Calculations on F_i in Ba2 O3 Zn1 (space group C2/c) with r²SCAN, against HSE06's band edges yield a donor ionization energy of 3.22 eV, a deepest defect transition level, from the nearer of the VBM and CBM of 1.19 eV and an acceptor energy level EA measured from the top of the valence band of 1.19 eV.

Calculations on Ca_i in Se5 Sn1 (space group C2/m) with the study of a defect (r²SCAN+rVV10, against HSE06's band edges) yield a formation energy of the defect with the Fermi level at mid-gap, under growth conditions that favour it of 0.64 eV and a formation energy of the interstitial with the Fermi level at midgap, referenced to the pure element of -4.03 eV.

With hybrid DFT (HSE06), we obtain for In2 P2 Sr1 (space group P6_3/mmc) a calculated minimum direct band gap of 1.02 eV and a calculated Eg^SOC of 1.02 eV.

Calculations on Al31 Bi16 Cr1 Sb16 (space group C2) with r²SCAN+rVV10 yield an incompressibility of 51 GPa.

Calculations on In1 Na2 Pt3 (space group R-3m) with DFT (r2SCAN) yield a ΔEf of -0.49 eV per atom.

With r²SCAN+rVV10, against HSE06's band edges, we obtain for Be_i in Cl9 N1 W2 (space group P2_1/c) a deepest defect transition level, from the nearer of the VBM and CBM of 0.89 eV.

Calculations on orthorhombic ZnSiN2 (space group Pna2_1) with hybrid DFT (HSE06) yield an electron complexity factor (HSE06) of 1, a minimum eigenvalue of the electron effective mass tensor at the HSE06 level of 0.34 m₀, a HSE06 electron effective mass along the heaviest direction of 0.39 m₀, a HSE06 minimum direct CB1–CB2 splitting near the CBM of 1.9 eV, an assured Nv*K* for electrons (HSE06) of 1 and an assured DOS mass md* for electrons from HSE06 of 0.35 m₀.

Calculations on a neutral Se vacancy in ScSbSe (space group P4/nmm) (Se-rich) with DFT (r2SCAN) yield a formation energy of 4.55 eV.

With DFT (r2SCAN), we obtain for Au3 Ga2 Sr2 (space group Cmcm) a calculated density of 9.23 g/cm³, an energy relative to competing phases of 12 meV per atom, an E_coh of 3.49 eV per atom and an electronic density of states at the Fermi level N(EF) of 0.37 per eV per atom.

With hybrid DFT (HSE06), we obtain for In6 O12 W1 (space group R-3) an average volume per atom of 12.3 Å^3/atom. In the lab, In6 O12 W1 (R-3) shows a volume of 12.19 Å³/atom (diffraction).

With hybrid DFT (HSE06), we obtain for pyrite-type CdSe2 (space group Pa-3) a calculated minimum direct band gap of 1.72 eV.

Calculations on BiInTe2 (space group R-3m) with r²SCAN+rVV10, quasi-harmonic to first order yield a mean linear thermal expansion coefficient at room temperature from r2SCAN of 20.9 ×10⁻⁶ K⁻¹, an average Grüneisen parameter at room temperature (r2SCAN) of 1.80 and a (∂P/∂T)_V at room temperature (r2SCAN) of 2.24 MPa/K.

With r²SCAN+rVV10, we obtain for SrPtIn6 (space group P-6m2) a calculated density of 7.35 g/cm³, an energy relative to competing phases of 194 meV per atom, an E_coh of 3.27 eV per atom and an electronic density of states at the Fermi level N(EF) of 0.54 per eV per atom.

Calculations on H_i in rock-salt LaSb with r²SCAN+rVV10 yield a binding energy of an extra hydrogen atom to the host lattice of -0.75 eV, a lattice volume expansion due to a single hydrogen interstitial of -0.9 Å3 and a change in the cell's net magnetic moment due to a single hydrogen interstitial of 0.00 μB.

Calculations on N1 Sc3 Tl1 (space group Pm-3m) with r²SCAN+rVV10 yield a ΔEf of -1.25 eV per atom.

With DFT (r2SCAN), we obtain for Ba1 O1 Te1 Zn1 (space group P6_3mc) a shear elastic modulus of 24 GPa and a Young modulus of 61 GPa.